First-principles data

We ran PBEsol+D3 on the InAl$_{2}$AsSb$_{2}$(1 0 0) surface (Imm2) (10.8 Å thick layer) and found that its IP is 4.9 eV.

We ran DFT (LDA) on S at the Te position in Sc$_{7}$Te (Cmcm) (substitution level 1/4) and found that its DOS near E$_{F}$ (about ±0.4 eV) is 1.390 states/eV per atom.

We ran TM on Sc2RuNi (Fm-3m) and found that its DOS near E$_{F}$ (about ±0.4 eV) is 0.449 states/eV per atom.

We ran BLYP on Ir$_{8}$Cu (I4/mmm) and found that its computed band gap is 0.0 eV.

When Ga at the Co position (site 1 of 2) in Sc$_{4}$FeCo$_{3}$ (I4/mmm) (substitution level 1/12) is calculated with DFT-HSE06, the substitutional energy is -0.6 eV.

When the (001) surface of CaIn2Ir4Sn4 (I-42m) (9.6 Å film) is calculated with DFT-r2SCAN, the work function φ is 4.7 eV.

When In at the Sn position in Ta$_{5}$VSn$_{2}$ (P$\bar{4}$m2) (substitution level 1/8) is calculated with DFT-r2SCAN, the unit-cell parameter a is 5.265 Å, the c-axis length is 5.205 Å, the avg. dopant–NN distance (12 neighbors) is 2.943 Å and the change in cell volume per atom is 0.068 %.

We ran DFT-r2SCAN on a neutral Mg vacancy in SrMg$_{2}$Ag$_{9}$ (R$\bar{3}$m) (48 atoms/cell) and found that its average outward movement of the atoms coordinating the defect site is 0.009 Å and its greatest distance moved by any host atom is 0.097 Å.

When a neutral native In interstitial in ZnInGaSe$_{3}$Te (P1) (35 atoms per supercell, pure elements as reference) is calculated with DFT (LDA) (remark: doubtful: it includes the strain energy of another functional's geometry), the E$_{f}$ is 1.5 eV.

When the TiAl$_{12}$(0 0 1) surface (Im$\bar{3}$) (11.4 Å thick layer) is calculated with DFT-r2SCAN, the surface energy per unit area is 1.1 J m⁻².

When Sc$_{2}$GaAl$_{2}$N$_{5}$ (Imm2) is calculated with DFT-HSE06, the computed largest spacing between adjacent energy levels near the Fermi level is 3.564 eV and the computed gap between the highest occupied and lowest unoccupied levels is 3.564 eV.

When the (110) surface of HfAs (Cmcm) (10.0 Å film) is calculated with DFT-r2SCAN, the DOS near E$_{F}$ (about ±0.2 eV) is 0.478 states/eV per atom.

We ran DFT-HSE06 on the In$_{2}$GaTe$_{2}$Se(1 0 0) surface (Imm2) (6.3 Å thick layer) and found that its work function φ is 4.7 eV.

When the Zr$_{2}$In(0 0 1) surface (C2/m) (6.9 Å thick layer) is calculated with DFT-r2SCAN, the work function φ is 3.6 eV.

We ran DFT-PBEsol on Ga at the Zn position (site 1 of 2) in monoclinic ZnP$_{2}$ (substitution level 1/8) and found that its computed largest spacing between adjacent energy levels near the Fermi level is 0.635 eV and its computed gap between the highest occupied and lowest unoccupied levels is 0.000 eV. Experimentally, undoped ZnP2 (P21/c) has a band gap of 1.6 eV (a direct gap, at an unstated temperature, from exciton absorption spectra).

When neutral Se on the Te site in Cd$_{3}$ZnSe$_{3}$Te (R3m) (32 atoms/cell) is calculated with DFT-HSE06, the computed largest spacing between adjacent energy levels near the Fermi level is 1.472 eV and the computed gap between the highest occupied and lowest unoccupied levels is 1.472 eV.